We ran LDA on C2HCl5 [Pnma, no. 62] (uniaxial strain ∥ [001]: +0.8%) and found that its calculated band gap is 4.4 eV.

When Sn2BaRb2Se4 [C2/m, no. 12] is calculated with PBEsol (remark: doubtful), the m_h* (harmonic average over directions) is 0.628 m_0.

We ran PBEsol+U on ErB2C [Pmma, no. 51] and found that its DOS within ~0.2 eV of E_F is 0.263 states/eV per atom, its degree of spin polarisation around E_F is -7.07 % and its largest on-site spin moment is 2.946 μB.

We ran HSE06 on AlLiO2 [I-42d, no. 122] (I-4 ordered phase) and found that its configurational energy (I-42d ordering taken as zero) is 0.000 meV atom⁻¹.

We ran BEEF-vdW on AuBe5-type Ni5U and found that its min. optical phonon freq. at Γ (imag. as negative) is 87.21 cm⁻¹.

We ran WC on VGe2 [I4/mmm, no. 139] and found that its DOS within ~0.2 eV of E_F is 0.432 states/eV per atom and its average Fermi velocity is 4.801 10⁵ m/s.

When Bi2La2Cs2S [I4/mmm, no. 139] is calculated with r²SCAN, the DOS within ~0.2 eV of E_F is 0.458 states/eV per atom.

When HfBaP2 [R-3m, no. 166] is calculated with PBEsol, the single-crystal elastic constant C13 is 57.02 GPa, the single-crystal elastic constant C33 is 155.6 GPa, the single-crystal elastic constant C44 is 64.09 GPa, the Poisson's ratio (Hill) is 0.255, the longitudinal sound velocity v_l (polycrystalline) is 4.564 km s⁻¹ and the polycrystalline shear wave velocity is 2.619 km s⁻¹.

When GaIn3P3Sb [Amm2, no. 38] is calculated with r²SCAN+SOC, the average electron effective mass is 0.06 m_0.

We ran r²SCAN on Cd2ZnRh4Fe [P4/mmm, no. 123] (remark: not the ground state) and found that its volume per atom is 15 A^3/atom.

We ran mTASK on NiK2H4 [I4/mmm, no. 139] (remark: doubtful) and found that its average electron effective mass is 1.48 m_0.

When GeSnC [Ima2, no. 46] is calculated with SOGGA11, the DOS within ~0.2 eV of E_F is 0.372 states/eV per atom.

When Sc2Sr3O5Te [P4/mmm, no. 123] is calculated with r²SCAN, the formation energy from the elements is -3.2 eV atom⁻¹.

We ran PET-OMAD-S (machine-learned potential) on PbW3Ta2 [Cmmm, no. 65] and found that its min. optical phonon freq. at Γ (imag. as negative) is 44.77 cm⁻¹.

When TaS2H [R3m, no. 160] is calculated with HSE06+D3(BJ), the calculated minimum direct band gap is 2.742 eV and the m_h* (harmonic average over directions) is 0.975 m_0.

When ZnAlMn2 [P4/mmm, no. 123] is calculated with LDA, the formation energy from the elements is 0.0 eV atom⁻¹.

We ran LDA on BiAg2SbS2Cl4 [Amm2, no. 38] and found that its average electron effective mass is 0.34 m_0.

When YOCl [Pmmn] is calculated with SevenNet-0+D3(BJ) (machine-learned potential), the formation energy from the elements is -3.2 eV atom⁻¹. In the lab, YOCl (P4/nmm) shows a formation enthalpy of -1005 kJ/mol (powder, 298 K, solution calorimetry in 4 N HCl).

We ran PET-OMAD-S (machine-learned potential) on MgS [P6_3mc, no. 186] (initial structure: P63mc) and found that its volume per atom is 23 A^3/atom. As measured, MgS (Fm-3m) has a volume of 17.61 Å³/atom (diffraction).

We ran rVV10 on TaZrTiSe6 [P3m1, no. 156] and found that its DOS within ~0.2 eV of E_F is 0.424 states/eV per atom, its Voigt–Reuss–Hill shear modulus is 24.18 GPa, its Young's modulus (Voigt–Reuss–Hill average) is 59.98 GPa, its single-crystal elastic constant C11 is 108.6 GPa, its single-crystal elastic constant C12 is 25.53 GPa and its single-crystal elastic constant C13 is 14.44 GPa.

When Pt2SrO6 [P-31m, no. 162] is calculated with r²SCAN, the bulk modulus B is 100 GPa.

When CH7N7O4 [Pc, no. 7] is calculated with LAK (remark: doubtful), the m_h* (harmonic average over directions) is 4.589 m_0.

We ran rev-vdW-DF2 on Re2TiS4Se2 [P3m1, no. 156] and found that its volume per atom is 20 A^3/atom.

We ran MGGAC on ZnNa2Br4 [Cmmm, no. 65] (biaxially strained by +2% in the (001) plane, cell otherwise fixed) (remark: doubtful) and found that its m_h* (harmonic average over directions) is 1.364 m_0.

We ran PBEsol+DMFT on InCuAg2S4 [I-42m, no. 121] (+1.6% equibiaxial strain in (001)) and found that its maximum dynamically screened moment of a d shell in the paramagnetic state is 0.029 μB, its maximum instantaneous local moment of a d shell is 0.454 μB and its mass enhancement m*/m is 1.006.

When PtSi4 [Ccce, no. 68] (pressure: 2.5 GPa) is calculated with PBEsol, the calculated band gap is 0.0 eV.

When AgAlS2 [P3m1] (+1.5% shear strain between [1-100] and [0001]) is calculated with r²SCAN, the average electron effective mass is 0.22 m_0.

We ran r²SCAN on Ca3MgZn2N2Bi2 [Pm, no. 6] and found that its reflectivity R(λ = 589 nm) is 36.49 %, its index of refraction at 589 nm is 3.925, its extinction coefficient at 589 nm is 0.683, its index of refraction at 193 nm is 1.344 and its extinction coefficient at 193 nm is 1.910.

When Ga2ZnCuY4 [R-3m, no. 166] (same cell size and shape as Sc4CuZnGa2) is calculated with r²SCAN, the mean NN distance is 2.845 angstrom and the mean radius of the first coordination shell around the yttrium site is 2.987 angstrom.

When PdCo4Sc5 [P4/mmm, no. 123] (-1% equibiaxial strain in (001)) is calculated with N12 (remark: doubtful), the strain-induced change in total energy is 2.107 meV atom⁻¹.

When RuMo2Nb3 [Cmmm, no. 65] (-1.5% equibiaxial strain in (001)) is calculated with r²SCAN, the volume per atom is 16 A^3/atom.

We ran PBEsol on B20 CrGe (pressure: 6 GPa) and found that its total magnetic moment per atom is 0.3 μB/atom.